Calculated properties

Ba6IrSb (space group R3) by DFT (r2SCAN) → average volume per atom 57.5 Å³/atom
KBaBiWO$_{6}$ (space group Cm) by DFT (r2SCAN) → average volume per atom 15.3 Å³/atom
AcP (space group Fm-3m) by DFT (r2SCAN) → average volume per atom 31.5 Å³/atom
KCuZn12 (space group Fm-3c) by DFT (r2SCAN) → average volume per atom 15.8 Å³/atom
MgSn$_{3}$Sb$_{4}$ (space group Pm$\bar{3}$m) by DFT (r2SCAN) → average volume per atom 28.3 Å³/atom
hafnium lead carbide MAX phase by DFT (r2SCAN) → average volume per atom 17.9 Å³/atom
SrPb4Te5 (space group Immm) by r2SCAN+rVV10 → average volume per atom 34.8 Å³/atom
YCo$_{2}$B$_{2}$ (space group I4/mmm) by DFT-PBEsol → average volume per atom 11.4 Å³/atom; vs experiment: volume 11.84 Å³/atom (diffraction)
Ta$_{2}$GeTe (space group P$\bar{6}$m2) by r2SCAN+rVV10 → average volume per atom 19.2 Å³/atom
BaZn$_{2}$Ga$_{2}$ (space group I4/mmm), no spin by DFT (r2SCAN) → average volume per atom 21.9 Å³/atom
CuCoO$_{2}$ (space group P4$_{2}$/mmc) by r2SCAN+U → average volume per atom 11.3 Å³/atom; vs experiment: CuCoO2 (R-3m): volume 10.05 Å³/atom (diffraction)
PbYBi$_{3}$Si$_{3}$O$_{13}$ (space group P6$_{3}$) by DFT (r2SCAN) → average volume per atom 13.8 Å³/atom
Pd3SeS2 (space group P42/mmc) by r2SCAN+rVV10 → average volume per atom 19.5 Å³/atom
NaBiSnB$_{12}$C$_{7}$N$_{12}$H$_{16}$ (space group P1) by r2SCAN+rVV10 → average volume per atom 9.9 Å³/atom
AgMgF$_{5}$ (space group C2/c) by DFT (r2SCAN) → average volume per atom 13.3 Å³/atom
BeZn$_{2}$GeP$_{2}$Se$_{2}$ (space group P$\bar{4}$m2) by DFT (r2SCAN) → average volume per atom 19.9 Å³/atom
La$_{3}$YCr$_{4}$O$_{16}$ (space group P$\bar{4}$) by r2SCAN+U → average volume per atom 13.0 Å³/atom
MnNiAl$_{4}$ (space group P1), no spin by DFT (r2SCAN) → average volume per atom 13.0 Å³/atom
VN (vanadium nitride) (space group P6$_{3}$mc) by DFT (r2SCAN) → average volume per atom 10.6 Å³/atom; vs experiment: VN (Fm-3m): volume 8.77 Å³/atom (diffraction)
beta-NaFeO2-type zinc germanium nitride by DFT (r2SCAN) → average volume per atom 11.3 Å³/atom; vs experiment: volume 11.40 Å³/atom (diffraction)
CeCmO$_{4}$ (space group P4/nmm) by DFT (r2SCAN) → average volume per atom 13.3 Å³/atom
K$_{3}$CuSn$_{4}$ (space group Pmmn) by hybrid DFT (HSE06) → average volume per atom 36.2 Å³/atom
Mg$_{2}$Be$_{4}$CN$_{2}$F$_{2}$ (space group I4/mmm) by DFT (r2SCAN) → average volume per atom 8.9 Å³/atom
W2TeSeS2 (space group Pm) by r2SCAN+rVV10 → average volume per atom 21.0 Å³/atom